Within GGA-PBEsol, Al3Cu3Ag (I4mm) is found to have a volume of 13.6 Å³/atom.
As measured, unstrained SiO2 (P3221) has a volume of 12.55 Å³/atom (diffraction). SiO2 (P21/c) (-0.75% biaxial strain in the (100) plane) was studied in r²SCAN, where its volume equals 15.7 Å³/atom.
Within optB88-vdW, HgPtVLi (F-43m) is found to have a volume of 15.7 Å³/atom.
MoPt3 (Pm-3m) was studied in GGA-PBEsol, where its volume equals 15.1 Å³/atom.
cesium hexafluoroiodate(V) (R-3m) was studied in LDA, where its volume equals 17.9 Å³/atom.
Within r2SCAN+rVV10, CrW2Te4Se2 (P3m1) (FM) is found to have a volume of 24.8 Å³/atom.
stannite ZnCu2SiTe4 (I-42m) ((001) biaxial strain, ε = +2.4%) was studied in SevenNet-l3i5 (machine-learned potential), where its volume equals 27.6 Å³/atom.
Na2GeN2 (C2/m) was studied in HSE06, where its volume equals 16.5 Å³/atom.
Within LAK, AgI3 (R-3m) is found to have a volume of 42.2 Å³/atom.
Within PET-OMat-S (machine-learned potential), CdMg3GeO6 (R3m) is found to have a volume of 12.8 Å³/atom.
GaAlAu4Y6 (Fmmm) was studied in PET-OMat-S (machine-learned potential), where its volume equals 23.4 Å³/atom.
Within HSE06, W3Ti2Ta3 (Immm) (ε_[001] = -1.6%, uniaxial) is found to have a volume of 16.8 Å³/atom.
Au3RuLa4 (Pmm2) was studied in r²SCAN, where its volume equals 26.7 Å³/atom.
Mg3PN3 (P63/mmc) (at p = 1.5 GPa) was studied in HSE06, where its volume equals 12.7 Å³/atom.
Pb5Ge2Sn3 (Imm2) was studied in r²SCAN, where its volume equals 35.9 Å³/atom.
When NaCl (Fm-3m) is measured, the volume is 22.43 Å³/atom (diffraction). Within GGA-PBEsol, sodium chloride (R3m) is found to have a volume of 29.3 Å³/atom.
Within HSEsol, Au2Cs4PSb (Amm2) is found to have a volume of 37.3 Å³/atom.
Within r²SCAN, Ru2RhNi2Pt5 (R-3m) is found to have a volume of 14.2 Å³/atom.
In the lab, unstrained Y2O3 (Ia-3) shows a volume of 14.87 Å³/atom (diffraction). Within HSE06, A-type yttrium oxide (P-3m1) (ε_[11-20] = -1%, uniaxial) is found to have a volume of 13.4 Å³/atom.
Sc2TeN (P4/mmm) was studied in r2SCAN-L, where its volume equals 19.0 Å³/atom.
Within PET-MAD-S 1.6 (machine-learned potential), AlIn2N3 (P3m1) (ε_[0001] = +1.5%, uniaxial) is found to have a volume of 13.9 Å³/atom.
Within PBEsol+D3(BJ), RbCuF6 (R-3) is found to have a volume of 13.9 Å³/atom.
Co3CuO (Pm-3m) was studied in r²SCAN, where its volume equals 10.5 Å³/atom.
Within GGA-PBEsol, MnV2 (I4/mmm) is found to have a volume of 11.9 Å³/atom.
When BiSBr (Pnma) is measured, the volume is 26.00 Å³/atom (diffraction). demicheleite-(Br) (BiSBr) (Pnma) was studied in PET-MAD-S 1.6+D3(BJ) (machine-learned potential), where its volume equals 27.5 Å³/atom.
K3CsS2 (I-42d) was studied in HSE06, where its volume equals 37.2 Å³/atom.
Within HSE06, Zn2Hg3S5 (I-4m2) (ε_[001] = +0.5%, uniaxial) is found to have a volume of 23.5 Å³/atom.
Ga3AlN3P (R3m) was studied in r²SCAN, where its volume equals 13.2 Å³/atom.
PtFeSi (P63/mmc) was studied in r²SCAN, where its volume equals 13.4 Å³/atom.
CN (P-6m2) was studied in MS-PBEl, where its volume equals 6.1 Å³/atom.
Ni7Sn (P-6m2) (-3.6% biaxial strain in the (0001) plane) was studied in SevenNet-0 (machine-learned potential), where its volume equals 11.3 Å³/atom.
Within r²SCAN, Ag2KRbCl6 (P-1) (at p = 8 GPa) is found to have a volume of 22.0 Å³/atom.